| Crystal | Symmetry | System | Method | Remark | Result | observed |
|---|---|---|---|---|---|---|
| SrPb3 | Pm-3m, #221 | - | GGA-PBEsol | doubtful | density of states within about 0.2 eV of the Fermi level 0.453 states/eV per atom; mean Fermi velocity 4.659 10⁵ m/s | - |
| Ni3Fe | R-3m, #166 | at a pressure of 9 GPa | WC | - | density of states within about 0.2 eV of the Fermi level 1.145 states/eV per atom; mean Fermi velocity 2.823 10⁵ m/s; spin polarisation near the Fermi level -63.43 %; largest spin moment on one atom 2.380 μB | Ni3Fe (Pm-3m) at ambient pressure: ordered moment 2.75 μB (for Fe, neutron diffraction) |
| TaP | P-6m2 | +2.4% biaxial strain in the (0001) plane | GGA-PBE | - | density of states within about 0.2 eV of the Fermi level 0.176 states/eV per atom; mean Fermi velocity 3.977 10⁵ m/s; energy relative to the unstrained cell 16.50 meV/atom; mean in-plane stress, positive in tension 6.835 GPa | - |
| TiCrCo2Sb2 | R3m, #160 | - | vdW-DF | - | density of states within about 0.2 eV of the Fermi level 0.515 states/eV per atom; spin polarisation near the Fermi level 99.82 %; largest spin moment on one atom 2.455 μB | - |
| La4Bi2O3 | P-6m2, #187 | - | r2SCAN+D4 | doubtful | density of states within about 0.2 eV of the Fermi level 0.064 states/eV per atom | - |
| Ni6Ge2P | P-62m, #189 | at a pressure of 2 GPa | r²SCAN | - | density of states within about 0.2 eV of the Fermi level 0.215 states/eV per atom | - |
| SrMnIn2 | I4/mmm, #139 | - | LDA | not the ground state | density of states within about 0.2 eV of the Fermi level 0.867 states/eV per atom; spin polarisation near the Fermi level -22.55 %; largest spin moment on one atom 3.562 μB | - |
| Sn3SiGe4 | Amm2, #38 | - | GGA-PBE | - | density of states within about 0.2 eV of the Fermi level 0.093 states/eV per atom | - |
| β-Pt2Si | - | at a pressure of 5 GPa | r²SCAN | - | density of states within about 0.2 eV of the Fermi level 0.206 states/eV per atom | - |
| RuCo2TiSi4 | R-3m | - | GGA-PBE | - | density of states within about 0.2 eV of the Fermi level 0.471 states/eV per atom | - |
| PdAu2In3 | R3m | - | RPBE | - | density of states within about 0.2 eV of the Fermi level 0.394 states/eV per atom | - |
| FePtPdNi | Pmmm | +1% uniaxial strain along [010] | GGA-PBEsol | - | density of states within about 0.2 eV of the Fermi level 0.858 states/eV per atom; mean Fermi velocity 3.153 10⁵ m/s; spin polarisation near the Fermi level -53.92 %; largest spin moment on one atom 3.097 μB; energy relative to the unstrained cell 0.691 meV/atom; uniaxial stress, positive in tension 1.815 GPa | - |
| TiWN | Cm, #8 | - | rSCAN | - | density of states within about 0.2 eV of the Fermi level 0.344 states/eV per atom | - |
| LaTiAl2O6 | P4/mmm | - | r²SCAN | - | density of states within about 0.2 eV of the Fermi level 0.137 states/eV per atom; spin polarisation near the Fermi level 100 %; largest spin moment on one atom 1.044 μB | - |
| Ag2ZnPbS4 | I-42m, #121 | - | MS2 | doubtful | density of states within about 0.2 eV of the Fermi level 0.088 states/eV per atom | - |
| Na2ReMoO6 | R-3, #148 | - | GGA-PBE | - | density of states within about 0.2 eV of the Fermi level 0.276 states/eV per atom | - |